formula & space group & system & theory & calculated lowest direct band-gap energy E$_{dir}$ [eV] & experiment \\
\hline
WSSe & R3m & under 3 GPa & HSE06@PBE & 2.400 & WSSe (alloy, P63/mmc): optical gap = 1.77 eV (1 layer, micro-photoluminescence peak) \\
LiGaO$_{2}$ & P4$_{1}$2$_{1}$2 & - & DFT (PBEsol) & 3.287 & LiGaO2 (Pna21): band gap = 5.2 eV \\